{"formula": "SrNiAgZn", "sg": "R3m", "xc": "SCAN+rVV10", "average volume per atom [Å3/atom]": 21.1}
{"formula": "cubic SnTa3", "sg": "#223", "case": "-1% uniaxial strain along [111]", "xc": "GGA-PBEsol", "average volume per atom [Å3/atom]": 18.2, "experiment": "unstrained SnTa3 (Pm-3n): volume 18.36 Å³/atom (diffraction)"}
{"formula": "VTa2B2", "sg": "P4/mbm", "xc": "HISS+SOC", "average volume per atom [Å3/atom]": 11.5}
{"formula": "monoclinic C2CaN2Se2", "sg": "#15", "case": "+1.2% uniaxial strain along [010]", "xc": "GGA-PBEsol", "average volume per atom [Å3/atom]": 18.2}